HSE06 run on Au-Sn-Bi compound AuSnBi (F-43m, cubic) finished: electronic DOS in a window of about ±0.2 eV centered on the Fermi energy = 0.319 states/eV per atom, mean magnitude of the group velocity on the Fermi surface = 8.001 10⁵ m/s
HSE06 run on Al5As2Bi2Sb (R3m, rhombohedral) finished: E_form = -0.26 eV per atom
PBEsol run on rubidium silver oxide (RbAgO2) (Pmmm, orthorhombic) finished: computed direct band gap = 1.163 eV
PBEsol run on BCu2InS4 (I-4, tetragonal) finished: E_form = -0.45 eV per atom
BLYP run on TiAuGa2 (P4/mmm) finished: electronic DOS in a window of about ±0.2 eV centered on the Fermi energy = 0.529 states/eV per atom, mean magnitude of the group velocity on the Fermi surface = 4.375 10⁵ m/s
PBEsol run on ZrTiPt2Si2 (P-4m2), -4.5% biaxial strain in the (001) plane finished: volume per atom = 17.0 Å^3/atom
PET-OMAD-S (machine-learned potential) run on Pd-Zn compound Pd3Zn (Pm-3m, cubic), -1.5% biaxial strain in the (001) plane finished: lowest optical phonon frequency at Γ (imaginary shown as negative) = 131.0 cm-1
PBEsol+D3(BJ) run on AlB2N3 (P-4m2, tetragonal), +1% biaxial strain in the (001) plane finished: computed electronic band gap = 2.22 eV
MACE-MPA-0 (machine-learned potential) run on NaLi2Se8S (Imm2) (remark: doubtful: it relaxed to a cell whose proportions differ from the given one's by over 8%) finished: volume per atom = 25.4 Å^3/atom
HSE06 run on Ag3Cu (I4/mmm) finished: electronic DOS in a window of about ±0.2 eV centered on the Fermi energy = 0.236 states/eV per atom, mean magnitude of the group velocity on the Fermi surface = 15.01 10⁵ m/s
PET-MAD-S 1.6 (machine-learned potential) run on Cd2Hg3Zn3Se8 (P3m1) finished: arithmetic mean of the Voigt and Reuss shear moduli = 17.95 GPa, Young's modulus (Voigt–Reuss–Hill average) = 48.20 GPa, elastic stiffness c11 = 72.28 GPa, elastic stiffness c12 = 38.99 GPa, elastic stiffness c13 = 35.28 GPa, elastic stiffness c33 = 97.75 GPa
WC run on CsCl-type CoSi (Pm-3m, cubic), -2.25% biaxial strain in the (001) plane, other dimensions held finished: magnetic moment = 0.21 Bohr magnetons per atom
PET-MAD-S 1.6 (machine-learned potential) run on SrIn5 (P6/mmm) (remark: without LO-TO splitting) finished: highest Γ-point phonon frequency = 133 cm-1
MS2 run on titanium tantalum aluminum nitride (TiTaAlN) (P-6m2, hexagonal) finished: E_form = -0.98 eV per atom
r2SCAN+SOC run on Sc-Ru-Cd compound Sc2RuCd2 (I4/mmm, tetragonal), on the lattice of Sc2RuZn2 finished: electronic DOS in a window of about ±0.2 eV centered on the Fermi energy = 0.354 states/eV per atom
PBEsol run on Ag5AuIn2 (I4/mmm) finished: volume per atom = 17.8 Å^3/atom
PBEsol run on cadmium mercury sulfide (CdHgS2) (P3m1, trigonal), 3 + 3 superlattice (remark: doubtful) finished: lattice thermal conductivity parallel to c (300 K) = 1.407 W/(m·K)
HSE06 run on lutetium zirconium germanide (LuZrGe4) (Pm, monoclinic) finished: computed electronic band gap = 0.00 eV
HSE06 run on titanium palladium germanide (TiPdGe) (P-62m, hexagonal), -0.5% uniaxial strain along [11-20] finished: electronic DOS in a window of about ±0.2 eV centered on the Fermi energy = 0.226 states/eV per atom, strain energy per atom = 0.215 meV/atom, uniaxial stress σ (positive in tension) = -0.878 GPa
HSE06 run on YPb2 (Cmcm), -1.5% biaxial strain in the (100) plane finished: electronic DOS in a window of about ±0.2 eV centered on the Fermi energy = 0.449 states/eV per atom
LDA run on CrMn2Pd (Fm-3m) (remark: doubtful) finished: lowest optical phonon frequency at Γ (imaginary shown as negative) = 193.0 cm-1
OFR2 run on nickel germanide (NiGe) (P4/nmm, tetragonal), on the lattice of NiSi finished: electronic DOS in a window of about ±0.2 eV centered on the Fermi energy = 0.270 states/eV per atom, mean magnitude of the group velocity on the Fermi surface = 6.437 10⁵ m/s
r²SCAN run on sodium cobalt oxide (NaCoO2) (P4/nmm, tetragonal) (remark: not the ground state) finished: E_form = -1.39 eV per atom
GW (G₀W₀@PBE) run on SnPS3 (R-3), -2% uniaxial strain along [11-20] finished: computed electronic band gap = 2.16 eV
r²SCAN run on V-Pt-Zn compound V2Pt3Zn (P4/mmm, tetragonal), -0.75% uniaxial strain along [001] (remark: without LO-TO splitting) finished: highest Γ-point phonon frequency = 307 cm-1
GAM run on chalcopyrite MgN2Si (I-42d, tetragonal), +4.5% uniaxial strain along [110] finished: strain energy per atom = 12.85 meV/atom, uniaxial stress σ (positive in tension) = 8.561 GPa
PET-MAD-S 1.6 (machine-learned potential) run on magnesium zirconium nitride (MgZrN2) (I4_1/amd, tetragonal) finished: volume per atom = 11.4 Å^3/atom
HISS run on lanthanum indium telluride (LaInTe) (P4/nmm, tetragonal) finished: volume per atom = 31.1 Å^3/atom
HSE06 run on AgNi4Zn5 (P4/mmm) (remark: doubtful: it includes the strain energy of another functional's geometry) finished: E_form = -0.21 eV per atom
HSE06 run on ClO3Rb (P2_1/m, monoclinic) finished: volume per atom = 20.2 Å^3/atom; vs expt.: ClO3Rb (R3m): volume = 17.51 Å³/atom (diffraction)
GFN1-xTB (tight binding) run on C2GeSi9 (P3m1, trigonal) finished: lowest optical phonon frequency at Γ (imaginary shown as negative) = 55.08 cm-1
r²SCAN run on hafnium tin oxide (HfSnO4) (Pmn2_1, orthorhombic) finished: volume per atom = 10.2 Å^3/atom